Calculated properties

We ran HSEsol on a Zr_W center (site 2 of 3) in W3MoCrN5 in P3m1 (site fraction 1/12) (remark: doubtful: the cells may differ in a second way, such as a distortion that only some of them made, so their differences needn't come from the stated change) and found that its density of states within about 0.4 eV of the Fermi level is 0.433 states/eV per atom. When Co substituting for Ru in YRuP in P-62m (1 in 9) is calculated with HSE06, the density of states within about 0.4 eV of the Fermi level is 0.223 states/eV per atom. When a neutral Y-on-Mg antisite in Mg2YPd4Zn in R-3m (32-atom cell, from the pure elements) is calculated with MACE-MPA-0 (machine-learned potential), the formation energy is -0.20 eV. When a V_Te[0] center in Cu2GaAlTe4 in I-42m (cell size N_atoms = 32) is calculated with HSE06, the computed widest gap near the Fermi level is 0.881 eV and the computed gap between filled and empty levels is 0.881 eV. When Cu2GaAlTe4 (alloy, I-42d) is measured, the band gap is 1.42 eV (nanostructure). We ran PBEsol on a V_Pd[0] center in BaPd4SnP2 in P4/mmm (cell size N_atoms = 32) and found that its density of states within about 0.4 eV of the Fermi level is 0.544 states/eV per atom. When the (001) surface of SnF3 in Fm-3m (8.7 Å film) is calculated with LDA, the electron affinity is 4.68 eV. When an Al_Ge center in Rh3Ge2 in P-3m1 (site fraction 1/12) is calculated with PET-OMAD-S (machine-learned potential), the substitution energy is -0.57 eV. We ran HSE06 on a Zr_Y center in YScCS in R3m (site fraction 1/13) and found that its computed widest gap near the Fermi level is 0.368 eV and its computed gap between filled and empty levels is 0.000 eV.